First-principles data

Hg2ClI (I4mm) by SevenNet-0+D3(BJ) (machine-learned potential) (remark: without LO-TO splitting) => maximum zone-center phonon frequency (no LO-TO splitting) 231 cm⁻¹
wurtzite gallium(III) arsenide (P6_3mc) by GGA-PBEsol (remark: without LO-TO splitting) => maximum zone-center phonon frequency (no LO-TO splitting) 264 cm⁻¹; vs experiment: GaAs (P63mc): highest zone-centre phonon = 267 cm⁻¹ (nanostructure, Raman scattering at room temperature)
CdPbS2 (P3m1), on the lattice of CdHgS2 by GGA-PBE (remark: without LO-TO splitting) => maximum zone-center phonon frequency (no LO-TO splitting) 320 cm⁻¹
rock-salt scandium antimonide, -2% uniaxial strain along [001] by DFT-LDA (remark: without LO-TO splitting) => maximum zone-center phonon frequency (no LO-TO splitting) 256 cm⁻¹